HSE06 predicts that Mo₃Pt [P2/m] has a volume of 15.3 Å³ per atom. Experimentally, Mo3Pt (Pm-3n) has a volume of 15.50 Å³/atom (diffraction). HSE06 predicts that TiNb₂Cr [P4/mmm] has a volume of 16.0 Å³ per atom. EAM (force field) gives Ag3AuAl4 [I4mm] a volume of 17.4 Å³ per atom. PBEsol gives SiGe₈C [R3m] a volume of 20.3 Å³ per atom. r2SCAN+rVV10 predicts that Pd₃MgO₆ [Cmmm] has a volume of 10.9 Å³ per atom. r2SCAN predicts that CaRh₃SnGe [P-6m2] has a volume of 18.5 Å³ per atom. r2SCAN predicts that Li6SbAs [P4/nmm] (2 + 2 superlattice) has a volume of 15.8 Å³ per atom. PBEsol predicts that Y₃ScO₆ [R-3] (uniaxial strain ∥ [11-20]: -2%) has a volume of 13.8 Å³ per atom.